Formula & Space group & Functional & Mean atomic volume [Å3/atom] & experiment \\
\hline
InGeGaTe$_{3}$ & Fmm2 & PET-OMAD-S (machine-learned potential) & 26 & - \\
In$_{2}$Pd$_{12}$ZrHf & I4/mmm & GGA-PBEsol & 16 & - \\
HfPdNiAl & P-6m2 & GGA-PBEsol & 15 & - \\
Zn$_{2}$IrMg & Fmmm & DFT-LDA & 14 & - \\
Cr$_{2}$WTa & Fm$\bar{3}$m & r²SCAN+rVV10 & 14 & - \\
Sr5Ca3Ni2S12 & R32 & GGA-PBEsol & 22 & - \\
SnMg$_{2}$GeO$_{6}$ & C2/m & HSE & 10 & - \\
CeCs$_{2}$Br$_{6}$ & P$\bar{3}$m1 & SOGGA & 36 & - \\
Hf2SeSTe2 & C2/m, monoclinic & rev-vdW-DF2 & 27 & - \\
Rh3In & Pmmn & PET-OMAD-S (machine-learned potential) & 15 & - \\
WNb$_{3}$C$_{4}$ & Fmm2 & PET-OMat-S (machine-learned potential) & 11 & - \\
VIr3 & P63/mmc & AM05 & 14 & VIr3 (Pm-3m): volume = 13.85 Å³/atom (diffraction) \\
Sc$_{3}$Lu$_{5}$C$_{6}$ & P1 & PET-OMat-S (machine-learned potential) & 15 & - \\
SnGaCu & R$\bar{3}$m & GGA-PBEsol & 19 & - \\
ZnMgLi$_{2}$N$_{2}$ & R3m & HSE & 10 & - \\
TaS$_{2}$H & R3m & DFT-LDA & 14 & - \\
PbHfO$_{3}$ (lead hafnium oxide) & Ima2 & DFT-LDA & 15 & PbHfO3 (Pbam): volume = 14.10 Å³/atom (100 K, diffraction) \\
VTiO$_{4}$ & Pmc2$_{1}$ & PET-OMat-S (machine-learned potential) & 17 & - \\
Hf7TiMo6 & Pm & r²SCAN & 19 & - \\
MgHfPt2SbAs & Fdd2 & PET-OMAD-S (machine-learned potential) & 20 & - \\
Pb$_{2}$AlZr$_{5}$ & I4/mcm & GGA-PBEsol & 22 & - \\
Cu$_{3}$Ru$_{3}$Co & Imm2 & r²SCAN & 13 & - \\
GaAl$_{2}$Li$_{3}$S$_{6}$ & Cm & SevenNet-l3i5 (machine-learned potential) & 18 & - \\
hexagonal chromium disilicide & - & r²SCAN & 12 & volume = 12.02 Å³/atom (diffraction) \\
ZnAgTe$_{2}$ & I$\bar{4}$2d & r²SCAN & 30 & - \\
Co2Cu5 & R-3m & GGA-PBEsol & 11 & - \\
Zr$_{2}$PS$_{2}$ & R$\bar{3}$m & rVV10 & 21 & - \\
AuRu$_{4}$Sc$_{5}$ & P4/mmm & GGA-PBEsol & 16 & - \\
Pd$_{5}$TiZr$_{2}$ & I4/mmm & PET-OMat-S (machine-learned potential) & 17 & - \\
AuPdNiTa & F222 & GGA-PBEsol & 15 & - \\
HfRhSi & Pnma & SevenNet-l3i5 (machine-learned potential) & 16 & - \\
AgCu$_{2}$Au$_{9}$ & Cmmm & HISS & 17 & - \\